Simulation summary

* Ge1 Sr1 Te2 (space group P4/mmm): DFT-r2SCAN volume 32.9 Å³/atom
* As1 Au1 Na2 S4 (space group Pmn2₁): DFT-r2SCAN volume 23.3 Å³/atom
* Ru4 Ta1 (space group I4/m): MACE-MPA-0 (machine-learned potential) volume 14.7 Å³/atom
* Eu3SnZnTe5 (space group R3m): PET-OMat-S (machine-learned potential) volume 32.7 Å³/atom
* monoclinic benzene (C₆H₆), pressure: 1 GPa: DFT (LDA) volume 7.8 Å³/atom; vs observed: C6H6 (P21/c) at ambient pressure: volume 9.30 Å³/atom (298 K, diffraction)
* Nb3 Ru5 Ti2 (space group P4/mmm): HISS volume 14.9 Å³/atom
* Mo2 Nb1 Ta1 (space group Pmmm), -1% (010) biaxial strain: MACE-MPA-0 (machine-learned potential) volume 16.6 Å³/atom
* Nb1 Sb1 V1 Zr1 (space group I4/mmm): DFT-PBEsol volume 18.3 Å³/atom
* Al3 As3 B1 Sb1 (space group Amm2), -3% strain applied along the [001] axis: PET-OMat-S (machine-learned potential) volume 22.2 Å³/atom
* Nb1 W1 (space group I4₁/amd): vdW-DF3-opt2 volume 16.6 Å³/atom
* C₇H₆ClNO₄S (space group P1̄), -1% strain applied along the [001] axis: rVV10 (remark: doubtful: the cell may not be fully relaxed) volume 10.8 Å³/atom; vs observed: unstrained C7H6ClNO4S (P-1): volume 11.39 Å³/atom (298 K, diffraction)
* S (space group P2₁/c), -3.6% (100) biaxial strain: r²SCAN+D3(BJ) volume 23.6 Å³/atom; vs observed: unstrained S (P21/c): volume 24.30 Å³/atom (diffraction)
* Se12 Ti3 Zr1 (space group Cm), -1% strain applied along the [100] axis: r²SCAN+D3(BJ) volume 22.0 Å³/atom
* Ir4 Mn1 Sc1 (space group F4̄3m): DFT-r2SCAN (remark: not the ground state) volume 16.4 Å³/atom
* Al5 Cu4 Ru1 (space group P4/mmm): DFT-r2SCAN volume 13.0 Å³/atom
* Ag1 C2 Li1 (space group P6̄m2), -3% (0001) biaxial strain: DFT-r2SCAN volume 15.4 Å³/atom